Computed values

Compound & Space group & Case & Theory & Remark & Result & observed \\
\hline
BaReF6 & R-3 & - & r2SCAN & doubtful & conduction-band effective mass 3.84 mₑ & - \\
hexagonal Na$_2$AgCuSe$_2$ & P$\bar{6}$m2 & - & PBEsol & - & volume 21 Å³/atom & - \\
hexagonal Te$_2$Se & P6$_3$mc & - & GW (G0W0 from r2SCAN) & - & theoretical minimum direct energy gap 0.801 eV & - \\
Hg3SSe2 & Cmc21 & - & PBEsol & - & bulk modulus B 54 GPa & - \\
cubic Ca$_3$Sn & Pm$\bar{3}$m & - & r2SCAN & - & volume 31 Å³/atom & - \\
orthorhombic Li$_4$CuNCl$_2$ & Immm & - & LDA & - & E$_{form}$ -1.3 eV per atom & - \\
rhombohedral InGa$_4$P$_2$As$_3$ & R3m & - & PET-OMAD-S (machine-learned potential) & without LO-TO splitting & highest-frequency Γ mode without LO–TO splitting 360 cm^-1 & - \\
cubic ZrAuIn & F$\bar{4}$3m & - & LDA & - & theoretical minimum direct energy gap 0.521 eV & - \\
Cd5MgS4Se2 & Pmm2 & - & r2SCAN & - & frequency of the lowest Γ-point optical mode (negative values denote imaginary frequencies) 32.27 cm^-1; average ε$_∞$ 5.409; direction-averaged n(0) 2.326 & - \\
fluorite-type PtSn$_2$ & Fm$\bar{3}$m & under biaxial strain of -1% in the (111) plane & HSE06 & - & volume 22 Å³/atom & unstrained PtSn2 (Fm-3m): volume = 22.25 Å³/atom (diffraction) \\
orthorhombic Au$_2$CuAl & Cmmm & lattice fixed to that of Pd$_2$CuAl & LDA (VWN) & - & theoretical E$_g$ 0.0 eV & - \\
monoclinic K$_3$BrCl$_2$F$_6$ & C2/m & - & HSE06 & doubtful & hole effective mass (harmonic mean over directions) 5.013 mₑ & - \\
orthorhombic Pd$_3$In & Pmmn & - & HSE06 & - & Debye temperature from elastic constants 248.8 K & - \\
rhombohedral CaCu$_4$As$_2$ & R$\bar{3}$m & [0001], [1$\bar{1}$00] shear strain component = +2.25% & HISS & - & theoretical E$_g$ 0.0 eV & - \\
tetragonal La$_4$Ag$_3$Zn & P4/mmm & at a pressure of 8 GPa & r2SCAN & - & volume 24 Å³/atom & - \\
monoclinic HfMnFe$_6$Al$_4$ & C2/m & - & optB86b-vdW+SOC & doubtful: it includes the strain energy of another functional's geometry & excess enthalpy over a mechanical mixture of Cmmm MnFe$_3$Al$_2$ and Cmmm HfFe$_3$Al$_2$ 19.15 meV per atom & - \\